Calculated properties

formula	symmetry	case	method	remark	result	experiment
In5Al2P7	R3m	neutral Cu interstitial, 42-atom cell	DFT-PBE	-	theoretical widest gap near the Fermi level 0.977 eV; theoretical gap between filled and empty levels 0.000 eV	-
ordered Al₀.₂₅Ga₀.₇₅As	Pm-3m	mercury atom occupying an aluminum lattice site (Hg_Al), 1 of 4 replaced	SevenNet-l3i5 (machine-learned potential)	-	substitution energy 1.1 eV	-
vacancy-ordered double perovskite Rb₂PdCl₆	Fm-3m	(111) surface, slab thickness = 17.1 Å	vdW-DF	-	electron affinity 5.3 eV	-
NbW	Cmme	-	MACE-MPA-0 (machine-learned potential)	-	volume 17 Å³ per atom	-
InGaAl₂O₆	R3	-	DFT-PBE	-	hole mass (harmonic mean over directions) 2.022 m_e; energy of mixing from GaAlO3 and InAlO3 in the R32 structure 4.634 meV/atom	-
Al₂InGa₃Sb₆	P31m	(10-10) surface, slab thickness = 6.6 Å	DFT-HSE06	-	theoretical band gap 1.0 eV	-
B20 CoSi	P213	(001) surface, 6.6 Å film	revPBE	-	work function 4.4 eV	CoSi (P213): work function 4.87 eV (polycrystal)
dhcp Al	P63/mmc	-	DFT-r2SCAN	-	volume 16 Å³ per atom	Al (Fm-3m): volume 16.41 Å³/atom (diffraction)
Ti2Ni2GePt	Pmn21	-	SevenNet-l3i5 (machine-learned potential)	doubtful: it relaxed to a cell whose proportions differ from the given one's by over 8%	elastic Debye temperature 259.7 K	-
InGaTe₅	I-4	-	DFT-PBEsol	-	longitudinal speed of sound in a polycrystal 2.662 km/s; transverse speed of sound in a polycrystal 1.664 km/s; elastic Debye temperature 172.5 K	-
tetragonal SrHfO₃	-	(100) surface, slab thickness = 8.6 Å	DFT-PBE	-	ionization potential 6.0 eV	-
δ′-Ti2N	I41/amd	neutral H interstitial, 30-atom cell	DFT (LDA)	-	density of states within about 0.4 eV of the Fermi level 0.498 states/eV per atom	-
FeB-type HfSi	-	(010) surface, slab thickness = 9.4 Å	PW91	doubtful: it includes the strain energy of another functional's geometry	surface energy 1.8 J/m²	-
IrPd₃	P-3m1	-	PET-OMat-S (machine-learned potential)	-	lowest optical phonon at the zone centre (negative if imaginary) 56.44 cm⁻¹	-
BiAs	R3m	(11-20) surface, slab thickness = 12.6 Å	DFT-PBEsol	-	ionization potential 4.5 eV	-
GaB₃P₄	P-43m	-	DFT (LDA)	-	hole mass (harmonic mean over directions) 0.241 m_e	-